Calculated properties

crystal & symmetry & system & experiment & method & remark & result \\
\hline
HgSiO₃ & R32 & - & - & SevenNet-l3i5 (machine-learned potential) & - & shear modulus (Hill average) 19.91 GPa; Young's modulus (Hill average) 57.47 GPa; elastic constant C11 217.1 GPa; elastic constant C12 205.8 GPa; elastic constant C13 97.35 GPa; elastic constant C33 280.9 GPa \\
Ga₆N₅P & Cm & +1.5% uniaxial strain along [010] & - & GFN1-xTB (tight binding) & - & volume 14.7 Å³/atom \\
SiGe & C2/c & at 0.5 GPa & - & MS2 & doubtful & mean electron effective mass 0.26 m_e \\
MgZnHgTe₃ (magnesium zinc mercury telluride) & C222₁ & - & - & PET-MAD-S 1.6 (machine-learned potential) & - & bulk modulus 41 GPa \\
Zr2Se3Te & P-3m1 & - & - & LDA & - & density of states within about 0.4 eV of the Fermi level 0.238 states/eV per atom \\
stishovite (SiO₂) & - & at 9 GPa & - & PBE & - & change in volume -3.104 % \\
Al₂Te₃ (aluminum telluride) & Cc & - & Al2Te3 (phase not stated): density = 4.54 g/cm³ & LDA & - & density 4.814 g/cm³; mean distance to the nearest neighbour 2.579 Å; lattice constant a 12.42 Å; lattice constant b 7.151 Å; lattice constant c 7.871 Å; β of the conventional cell 120.5 ° \\
GaAlN2 & P3m1 & -3% biaxial strain in the (0001) plane & - & PET-OMAD-S (machine-learned potential) & - & energy relative to the unstrained cell 27.77 meV/atom; mean in-plane stress, positive in tension -14.16 GPa \\
CuO & P63mc & - & CuO (C2/c): shear modulus = 47 GPa (polycrystal, measured elastic data extrapolated to full density), Young's modulus = 125 GPa (polycrystal, measured elastic data extrapolated to full density) & SevenNet-l3i5 (machine-learned potential) & - & shear modulus (Hill average) 4.01 GPa; Young's modulus (Hill average) 11.90 GPa; elastic constant C11 139.0 GPa; elastic constant C12 137.6 GPa; elastic constant C13 112.2 GPa; elastic constant C33 134.5 GPa \\
AuAgSn₂ intermetallic & Pmma & on the lattice of AuCuSn2 & - & AM05 & - & density of states within about 0.2 eV of the Fermi level 0.319 states/eV per atom \\
Cu2CdTiS4 & I-42m & -2.25% biaxial strain in the (110) plane & - & PBE & without LO-TO splitting & highest zone-center phonon frequency 411 cm-1 \\
cubic perovskite RbPbBr₃ & - & at 4 GPa & - & SCAN & - & mean electron effective mass 0.16 m_e \\
Fe₂Pt₃Ni₃ intermetallic & P4̄m2 & - & - & MACE-MPA-0 (machine-learned potential) & - & elastic constant C44 112.4 GPa; Poisson's ratio (Hill average) 0.320; longitudinal speed of sound in a polycrystal 4.951 km/s; transverse speed of sound in a polycrystal 2.550 km/s; elastic Debye temperature 359.5 K \\
Al₄SbPAs₂ & Pm & -2% biaxial strain in the (001) plane & - & GFN1-xTB (tight binding) & without LO-TO splitting & highest zone-center phonon frequency 434 cm-1 \\
stannite Cu₂ZnGeS₄ & - & - & - & PET-OMAD-S (machine-learned potential) & - & formation energy -0.49 eV/atom \\
Cd₂ZnSTe₂ & P3m1 & - & - & RPBE & - & elastic constant C44 12.87 GPa; Poisson's ratio (Hill average) 0.342; longitudinal speed of sound in a polycrystal 3.285 km/s; transverse speed of sound in a polycrystal 1.608 km/s; elastic Debye temperature 169.0 K \\
Ni2CuAl5 & Pm & - & - & PBEsol & - & volume 13.3 Å³/atom \\
Cd4SnSiO8 & I-4 & +0.75% uniaxial strain along [001] & - & PBE & - & energy relative to the unstrained cell 0.133 meV/atom; uniaxial stress, positive in tension 0.349 GPa \\
GaSe (gallium selenide) & - & two-dimensional crystal & - & PBE & without LO-TO splitting & highest zone-center phonon frequency 294 cm-1 \\
AlBAsSb & R3m & +1.5% biaxial strain in the (0001) plane, other dimensions held & - & PET-OMat-S (machine-learned potential) & doubtful: it relaxed to a cell whose proportions differ from the given one's by over 8% & energy relative to the unstrained cell 2.746 meV/atom; mean in-plane stress, positive in tension 1.335 GPa \\
Cd₄AsPCl₂ & P1 & - & - & HSEsol & - & calculated band gap 1.04 eV \\
AgNiAl₃ intermetallic & R3m & - & - & MACE-MPA-0 (machine-learned potential) & - & bulk modulus 95 GPa \\
CdPbO₂ (cadmium lead oxide) & P4mm & at 1.5 GPa & - & GLLB-SC & - & calculated band gap 2.78 eV \\
NaCl-type SnSe & - & -0.75% biaxial strain in the (001) plane & unstrained SnSe (Fm-3m): volume = 27.27 Å³/atom (diffraction) & LDA & - & volume 25.2 Å³/atom \\
spinel MgRh₂O₄ & - & - & - & PBEsol & - & lowest optical phonon at the zone centre (negative if imaginary) 173.6 cm⁻¹; birefringence (extraordinary less ordinary index) 0.000 \\
MoRu₂Ir₂Al₄ intermetallic & P3m1 & - & - & SCAN & - & density of states within about 0.2 eV of the Fermi level 0.703 states/eV per atom \\
MnPtAgPb intermetallic & F4̄3m & - & - & PBEsol & - & volume 17.7 Å³/atom \\
beta-Si3N4 & P63/m & at 7.5 GPa & Si3N4 (Fd-3m) at ambient pressure: band gap = 4.85 eV (powder, soft X-ray emission and absorption) & HSE06@PBE & - & calculated smallest direct gap 6.141 eV \\
MoVTe₂Se₂ & P3m1 & +1% biaxial strain in the (0001) plane & - & rev-vdW-DF2 & - & volume 22.9 Å³/atom \\
HfTaC₂ (hafnium tantalum carbide) & R3̄m & - & - & revPBE & - & density of states within about 0.2 eV of the Fermi level 0.282 states/eV per atom; mean Fermi velocity 7.392 10⁵ m/s \\
K₂TaNbO₆ (potassium tantalum niobium oxide) & P4/mmm & - & - & RPBE & - & volume 13.3 Å³/atom \\
In4NPAs2 & Pm & -2.4% uniaxial strain along [010] & - & PBEsol+D3 & - & volume 23.6 Å³/atom \\